Calculated properties

Formula	Space group	Case	expt.	Functional	Remark	Result
tetragonal Cd2 Cu1 V1	P4/mmm, No. 123	lattice parameters set to VCuGa<sub>2</sub> values	-	LDA (VWN)	-	N(E) within ~0.2 eV of E<sub>F</sub> 0.995 states/eV per atom; average v<sub>F</sub> 2.281 10⁵ m/s; largest local magnetic moment (spin contribution) 0.000 μ_B
monoclinic Pt2 S1 Se1 Sn1 Te4	Cm, No. 8	[001]–[010] shear strain: +4.5%	-	r2SCAN+D3(BJ)	-	N(E) within ~0.2 eV of E<sub>F</sub> 0.158 states/eV per atom; strain energy E<sub>s</sub> 1.812 meV atom⁻¹; shear stress 0.501 GPa
trigonal Al6 Os1 Re1 U4	P-3m1, No. 164	uniaxial strain ∥ [0001]: +1.5%	-	LDA	-	N(E) within ~0.4 eV of E<sub>F</sub> 1.695 states/eV per atom; spin polarization near the Fermi level 27.90 %; largest local magnetic moment (spin contribution) 1.504 μ_B; strain energy E<sub>s</sub> 2.125 meV atom⁻¹; longitudinal stress in uniaxial tension (+) or compression (−) 2.771 GPa
tetragonal As2 Mg4 N1	I4/mmm, No. 139	-	-	PET-OMat-S (machine-learned potential)	-	modulus of rigidity (Hill average) 21.58 GPa; Young's modulus E in the Hill approximation 58.78 GPa; elastic modulus C<sub>11</sub> 117.8 GPa; elastic modulus C<sub>12</sub> 42.32 GPa; elastic modulus C<sub>13</sub> 47.41 GPa; elastic modulus C<sub>33</sub> 131.4 GPa
Ti4S4Se3Te	P3m1	-	-	LDA	-	average volume per atom 19 A^3/atom
orthorhombic Cd1 Hg3 S2 Se2	Cmm2, No. 35	-	-	r2SCAN	doubtful: two programs disagree under PBEsol	optical extinction coefficient at a wavelength of 589 nm 0.648
monoclinic Ag1 Au2 Cs1 Se2	C2/m, No. 12	(001) in-plane biaxial strain of +1.6%, no out-of-plane cell relaxation	-	PBEsol	-	computed bandgap 1.5 eV
orthorhombic C1 Pb1 Zr3	Cmcm, No. 63	-	-	MGGAC	-	N(E) within ~0.2 eV of E<sub>F</sub> 0.462 states/eV per atom
tetragonal As1 Cs1 K2 O4	I-42m, No. 121	uniaxial strain ∥ [110]: -1%	-	HSE06	-	average volume per atom 21 A^3/atom
hexagonal Mo1 P2 Re1	P6<sub>3</sub>/mmc, No. 194	-	-	LDA	-	average volume per atom 14 A^3/atom
tetragonal K<sub>2</sub>UO<sub>4</sub> (potassium uranate)	I4/mmm, No. 139	-	-	PBEsol	-	lowest optical phonon frequency at Γ (imaginary shown as negative) 92.00 1/cm; direction-averaged optical dielectric constant 3.847; polarization-averaged long-wavelength refractive index 1.961; n<sub>e</sub> − n<sub>o</sub> -0.277
CaPdSi2Ge	I4mm	-	-	SevenNet-0 (machine-learned potential)	without LO-TO splitting	maximum zone-center phonon frequency (no LO-TO splitting) 271 1/cm
orthorhombic Ce2 Li2 O2 S1 Te1	Imma, No. 74	-	-	MACE-MPA-0 (machine-learned potential)	without LO-TO splitting	maximum zone-center phonon frequency (no LO-TO splitting) 437 1/cm
tetragonal Au1 Cu1 Fe1 Pt1	I-4m2, No. 119	-	-	LDA	-	orbital magnetic moment of the most magnetic element 0.060 μ_B
Cu2ZnSnSe3Te	Cm	-	-	SevenNet-l3i5 (machine-learned potential)	-	bulk modulus B 56 GPa
Y2In4O9	Cm	-1% biaxial strain in the (001) plane	-	PET-MAD-S 1.6 (machine-learned potential)	-	average volume per atom 13 A^3/atom
cubic Ga4 Ir3 Ni1	Im-3m, No. 229	-	-	PET-OMat-S (machine-learned potential)	-	lowest optical phonon frequency at Γ (imaginary shown as negative) 75.49 1/cm
orthorhombic As1 Ir1 Te1	Pca2<sub>1</sub>, No. 29	-	-	PBEsol	-	bulk modulus B 157 GPa
hexagonal Co1 In4 Ni7	P-6m2, No. 187	-	-	r2SCAN	-	ΔE<sub>f</sub> 0.0 eV per atom
orthorhombic C1 Si4 Sn3	Pmm2, No. 25	-1% (001) biaxial strain	-	GFN1-xTB (tight binding)	-	strain energy E<sub>s</sub> 1.767 meV atom⁻¹; mean in-plane stress σ<sub>∥</sub> (positive = tensile) -1.190 GPa
tetragonal Al1 O8 Ta2 Y1	I-4, No. 82	-	-	mBEEF	-	conduction-band effective mass 1.30 m0
orthorhombic Cl (chlorine)	Cmce, No. 64	pressurized to 3 GPa	Cl (Cmce) at ambient pressure: volume 29.05 Å³/atom (diffraction)	PET-OMat-S+D3(BJ) (machine-learned potential)	-	average volume per atom 22 A^3/atom
tetragonal Au2 Ba1 F2 S2 Sr1	P4mm, No. 99	-	-	LDA	-	average volume per atom 18 A^3/atom
trigonal Sn2 Sr1 Te3	P-3m1, No. 164	-	-	r2SCAN	-	Debye temperature derived from elastic moduli 213.7 K